HSE run on KMnCl3 (P4/mbm), (100) surface, 3.4 Å film (remark: not the ground state) finished: electron affinity (EA) = 2.45 eV
optB88-vdW run on ClNb3S17Te6W9 (P31m) finished: density of states within about 0.4 eV of the Fermi energy = 0.237 states/eV per atom
r²SCAN run on Ta4Ti4W3 (C2/m), (110) face, 13.4 Å film finished: density of states within about 0.2 eV of the Fermi energy = 1.109 states/eV per atom
BEEF-vdW run on Y2NiAl8 (P4/mmm), neutral Ni-on-Al antisite (site 3 of 3), 33-atom cell, from the pure elements (remark: doubtful: it includes the strain energy of another functional's geometry) finished: formation enthalpy = 0.18 eV
vdW-DF run on NbOsSb (F-43m), neutral Os interstitial, 24-atom cell (remark: doubtful: the moment doesn't fit the electron count, so bands are partly filled on this k-mesh) finished: total spin moment m_s of the cell = 1.778 μ_B, largest atomic spin magnetic moment = 0.236 μ_B
GGA-PBEsol run on NV (I41md), (110) face, 5.6 Å film finished: workfunction = 3.23 eV; vs observed: NV (Fm-3m): work function 2.75 eV (thermionic emission)
HISS run on Bi2La6Zn (P-62m), (10-10) face, 15.0 Å film finished: workfunction = 2.74 eV
HSE06+D3(BJ) run on Pt5S2Se6Te2 (Cm), neutral Pt vacancy (next to 2 S, 3 Se and 1 Te), 30-atom cell, from the pure elements (remark: doubtful: it includes the strain energy of another functional's geometry) finished: formation enthalpy = 3.69 eV
r²SCAN run on V3B2 (P4/mbm), Li substituting for V (12-fold site), 1 in 18 finished: density of states within about 0.4 eV of the Fermi energy = 0.416 states/eV per atom
r2SCAN+D3(BJ)-ATM run on Ga7AlP2Sb6 (Cm), Sn substituting for Ga (site 4 of 7), 1 in 21 (remark: doubtful: the moment doesn't fit the electron count, so bands are partly filled on this k-mesh) finished: total spin moment m_s of the cell = 0.750 μ_B, largest atomic spin magnetic moment = 0.101 μ_B
r²SCAN run on AlHgSr2Zn2 (P-6m2) finished: cell volume per atom = 26.5 Å^3/atom
MACE-MPA-0+D3(BJ) (machine-learned potential) run on Ba2CdO6Te (R-3), neutral oxygen vacancy (V_{O}), 30-atom cell, from the pure elements finished: formation enthalpy = 3.09 eV
r²SCAN run on ZrRhCuIn, (110) film, about 9 Å thick finished: density of states within about 0.2 eV of the Fermi energy = 0.636 states/eV per atom
GGA-PBEsol run on PbTe2 (I4/mcm) finished: density of states within about 0.4 eV of the Fermi energy = 0.227 states/eV per atom
SOGGA run on Ga2In5Se2Te5 (Cm), aluminum atom occupying an indium lattice site (Al_{In}) (site 4 of 5), 1 in 15 (remark: doubtful: it includes the strain energy of another functional's geometry) finished: substitution energy = -0.01 eV
HISS run on AgCuF3 (Pnma) finished: largest atomic spin magnetic moment = 0.892 μ_B
LDA run on Al4As3N (C2), neutral arsenic vacancy (V_{As}) (site 2 of 2), 48-atom cell, from the pure elements (remark: doubtful: it includes the strain energy of another functional's geometry) finished: formation enthalpy = 1.48 eV
r²SCAN run on Nb5Mo4Fe (P4/mmm), (110) surface, 9.0 Å film finished: spin polarisation in the vicinity of the Fermi level = 4.33 %, largest atomic spin magnetic moment = 2.092 μ_B
r²SCAN run on perovskite-type BLaRh3, aluminum atom occupying a boron lattice site (Al_{B}), 25% Al finished: density of states within about 0.4 eV of the Fermi energy = 0.633 states/eV per atom
r2SCAN+D4 run on Br5Cs2ITh (I4mm), strontium atom occupying a cesium lattice site (Sr_{Cs}), 1 in 8 finished: calculated largest eigenvalue gap in the neighborhood of the Fermi level = 3.837 eV, calculated HOMO-LUMO energy gap ΔE_HL = 0.167 eV
HSE run on UN2 (Fm-3m), (111) surface, 9.0 Å film finished: surface energy per unit area = 1.09 J m⁻²
GGA-PBEsol run on NiO2Sb (C2221) (remark: without LO-TO splitting) finished: top zone-centre optical mode = 532 1/cm
HSE run on CaO7Si2Zr (C2), germanium atom occupying a silicon lattice site (Ge_{Si}), 1 in 6 finished: a-axis length = 6.880 Å, lattice parameter b = 8.726 Å, c-axis length = 4.713 Å, mean dopant-site bond length (CN = 4) = 1.741 Å, change in average atomic volume = 1.369 %
LDA run on Br6Ca2Mn, selenium atom occupying a bromine lattice site (Se_{Br}) (next to 2 Ca and 1 Mn) in a sheet, 1 in 18 finished: total spin moment m_s of the cell = 14 μ_B, largest atomic spin magnetic moment = 4.791 μ_B
GGA-PBEsol run on MnNb2Si2 (P4/mbm) (remark: not the ground state; without LO-TO splitting) finished: top zone-centre optical mode = 506 1/cm
vdW-DF3-opt1 run on CdHg4S2Se3 (I-4m2), (100) face, 8.5 Å film finished: electron affinity (EA) = 4.96 eV
HSE run on stannite CdCu2SnTe4, sulfur atom occupying a tellurium lattice site (S_{Te}), 25% S (remark: doubtful) finished: calculated largest eigenvalue gap in the neighborhood of the Fermi level = 0.710 eV
GGA-PBEsol run on Na2O4W (R-3) finished: cell volume per atom = 18.5 Å^3/atom; vs observed: Na2O4W (Fd-3m): volume 13.59 Å³/atom (298 K, diffraction)
HSE12 run on Sc4Zn (I4/mmm) finished: calculated E_g = 0.00 eV
LDA run on HfSSe (C2/m), 2D slab, 1 layer finished: ionisation energy = 6.00 eV
r²SCAN run on In2NY6 (Fm-3m) (remark: doubtful) finished: density of states within about 0.4 eV of the Fermi energy = 0.745 states/eV per atom
HSE run on Ag2CuInSe4 (I-42m) finished: calculated E_g = 0.00 eV